First-principles data

With HISS, we obtain for TiPd7 (space group Fm-3m) a calculated E_gap of 0.0 eV.
When FeGe2 (I4/mcm) is measured, the band gap is 0 eV (metallic, no gap). With rVV10, we obtain for FeGe2 (space group P42/mnm) a calculated E_gap of 0.0 eV.
With PBEsol0, we obtain for GaAlAsSb (space group R3m) (+3% shear strain between [11-20] and [0001]) a calculated E_gap of 1.1 eV.
With HSE06, we obtain for TaCu2 (space group Fmmm) a calculated E_gap of 0.0 eV.
With rev-vdW-DF2, we obtain for ordered Zn1.5Hg0.5WO4 (space group P1) (-1.2% strain applied along the [001] axis) a calculated E_gap of 1.3 eV.
With vdW-DF-cx, we obtain for MgRh2In (space group P4/mmm) a calculated E_gap of 0.0 eV.
Calculations on Al5P3Sb2 (space group R3m) (-3% biaxial strain in the (10-10) plane) with HISS+SOC yield a calculated E_gap of 0.4 eV.
With r²SCANh+SOC, we obtain for GaPSe3Te (space group P1) a calculated E_gap of 1.5 eV.
Calculations on AgCNTe (space group Pnnm) with HSE06 yield a calculated E_gap of 2.8 eV.
Calculations on ZrSn6 (space group Fm-3m) with HSE06 yield a calculated E_gap of 0.0 eV.
In the lab, unstrained HfSiO4 (amorphous) shows a band gap of 6.0 eV. With HSE12s, we obtain for scheelite-type HfSiO4 (space group I41/a) (+2.4% biaxial strain in the (110) plane, other dimensions held) a calculated E_gap of 6.7 eV.
With PBEsol, we obtain for AlGaNP (space group P1) (+1.5% strain applied along the [100] axis) a calculated E_gap of 0.0 eV.
As measured, Bi2S3 (Pnma) has a band gap of 1.25 eV (orthorhombic). With HSE06+D3(BJ), we obtain for bismuthinite (Bi2S3) (space group Pnma) a calculated E_gap of 2.0 eV.
In the lab, AgCd2GaSe4 (Pmn21) shows a band gap of 1.7 eV (293 K, optical absorption edge). With DD-r²SCANH, we obtain for AgCd2GaSe4 (space group I-4) a calculated E_gap of 1.5 eV.
With HISS, we obtain for Y2NiGa (space group P4/mmm) a calculated E_gap of 0.0 eV.
With HSE06, we obtain for CaAuMnSi2 (space group I-4m2) a calculated E_gap of 0.0 eV.
With LDA, we obtain for Ca5MgGe2O2 (space group Imm2) a calculated E_gap of 0.0 eV.
With r2SCAN, we obtain for TaSi (space group P-6m2) (on the lattice of TaAs) a calculated E_gap of 0.0 eV.
In the lab, unstrained ZnTe (F-43m) shows a band gap of 2.39 eV (2 K). Calculations on ZnTe (space group F-43m) (shear strain of +2.25% between the [001] and [110] directions) with HSE06 yield a calculated E_gap of 2.2 eV.
With MN15-L, we obtain for Li2Pb2Se3 (space group C2/m) a calculated E_gap of 0.9 eV.
With HSE06, we obtain for ordered Cd0.5Hg0.25Zn0.25Te (space group P-4m2) a calculated E_gap of 1.2 eV.
Calculations on Zr2CuAs4 (space group P-4m2) ((001) in-plane biaxial strain of -1.5%) with HSE06 yield a calculated E_gap of 0.0 eV.
Calculations on LaCo2Ga (space group R-3m) with HSE06 yield a calculated E_gap of 0.0 eV.
Calculations on AlB3N3As (space group Cm) (on the lattice of AlB3N3P) with HSE06 (remark: doubtful) yield a calculated E_gap of 0.3 eV.
Calculations on SrLa2PbO6 (space group R-3) (using the SrLa2SnO6 cell parameters) with WC yield a calculated E_gap of 2.5 eV.
Calculations on Zr6GaSi (space group Pm-3) with HSE06 yield a calculated E_gap of 0.0 eV.
Calculations on GeSc2STe3 (space group R3m) (+1% (0001) biaxial strain, out-of-plane dimension fixed) with HSE06 yield a calculated E_gap of 0.0 eV.
With r2SCAN, we obtain for V2CrW3Pt6 (space group C2/m) (remark: not the ground state) a calculated E_gap of 0.0 eV.
Calculations on CdGeN2 (space group I-42d) (+1.6% (001) biaxial strain, out-of-plane dimension fixed) with PBEsol yield a calculated E_gap of 0.7 eV.
Measurements on unstrained RuO2 (P42/mnm) find a band gap of 0 eV (a metal, no gap). With HSE06, we obtain for RuO2 (space group P42/mnm) (+3% biaxial strain in the (110) plane) a calculated E_gap of 0.0 eV.
With HSE06, we obtain for MoAs (space group P4/nmm) (using the MoSi cell parameters) a calculated E_gap of 0.0 eV.
With r²SCAN+rVV10, we obtain for Lu2PbBr2 (space group R-3m) (remark: doubtful: the gap is so narrow that the bands may be crossed or inverted) a calculated E_gap of 0.1 eV.